Computed values

HgZnTe2 [P3m1] / DFT-PBEsol / density ρ 6.938 g/cm^3 / mean NN distance 2.685 Å / a 4.434 Å / cell length c 7.326 Å / average Te-site bond length (4 nearest neighbors) 2.729 Å
HInO2 [Pmn21] / DFT-PBEsol / density ρ 6.181 g/cm^3 / mean NN distance 1.433 Å / a 3.293 Å / b-axis lattice constant 4.555 Å / cell length c 5.295 Å / average In-site bond length (6 nearest neighbors) 2.190 Å [lab value: density = 6.25 g/cm³ (X-ray density), a = 3.27, b = 4.56, c = 5.26 Å (diffraction, on the paper's own axes)]
hcp lutetium / DFT-PBEsol / density ρ 10.59 g/cm^3 / mean NN distance 3.332 Å / a 3.441 Å / cell length c 5.349 Å / average Lu-site bond length (12 nearest neighbors) 3.387 Å [lab value: density = 9.841 g/cm³ (hexagonal), a = 3.504, c = 5.55 Å (A3 (hP2), 293 K)]
Ga4PAsSb2 [I-42m] / DFT-PBEsol / density ρ 5.254 g/cm^3 / mean NN distance 2.466 Å / a 5.829 Å / cell length c 11.69 Å / average Ga-site bond length (4 nearest neighbors) 2.529 Å
delafossite InCuO2 / DFT-PBEsol / density ρ 6.449 g/cm^3 / mean NN distance 1.911 Å / a 3.296 Å / cell length c 17.27 Å / average In-site bond length (6 nearest neighbors) 2.176 Å [lab value: a = 3.29, c = 17.39 Å (3-layer polytype, powder)]
YScAl2N4 [P4mm] / DFT (r2SCAN) / density ρ 4.576 g/cm^3 / mean NN distance 1.987 Å / a 3.214 Å / cell length c 8.568 Å / average Al-site bond length (6 nearest neighbors) 2.167 Å
IrAu [P-6m2] / DFT-PBEsol / density ρ 20.81 g/cm^3 / mean NN distance 2.760 Å / a 2.760 Å / cell length c 4.709 Å / average Au-site bond length (12 nearest neighbors) 2.801 Å
rutile rhodium dioxide / DFT-PBEsol / density ρ 7.298 g/cm^3 / mean NN distance 1.939 Å / a 4.465 Å / cell length c 3.079 Å / average Rh-site bond length (6 nearest neighbors) 1.955 Å [lab value: density = 7.2 g/cm³ (tetragonal, 298 K), a = 4.486, c = 3.088 Å (rutile)]
TaWGe [P3m1] / DFT-PBEsol / density ρ 14.29 g/cm^3 / mean NN distance 2.646 Å / a 3.157 Å / cell length c 5.888 Å / average Ge-site bond length (6 nearest neighbors) 2.689 Å
HfV2N3 [P-3m1] / DFT-PBEsol / density ρ 9.445 g/cm^3 / mean NN distance 2.095 Å / a 3.014 Å / cell length c 7.204 Å / average V-site bond length (6 nearest neighbors) 2.077 Å
rock-salt TaC [Fm-3m], +3.6% uniaxial strain along [001] / DFT-PBEsol / density ρ 14.27 g/cm^3 / mean NN distance 2.209 Å / shortest Ta–neighbor distance in the first coordination shell 2.209 Å / longest center-to-vertex distance in the Ta coordination polyhedron 2.300 Å / strain averaged over the two transverse directions -0.495 % [lab value: unstrained TaC (cubic, Fm-3m): density = 14.65 g/cm³ (single crystal, 298 K)]
TiPtCoAl [P4mm] / DFT-PBEsol / density ρ 10.06 g/cm^3 / mean NN distance 2.572 Å / a 3.101 Å / cell length c 5.643 Å / average Pt-site bond length (14 nearest neighbors) 2.806 Å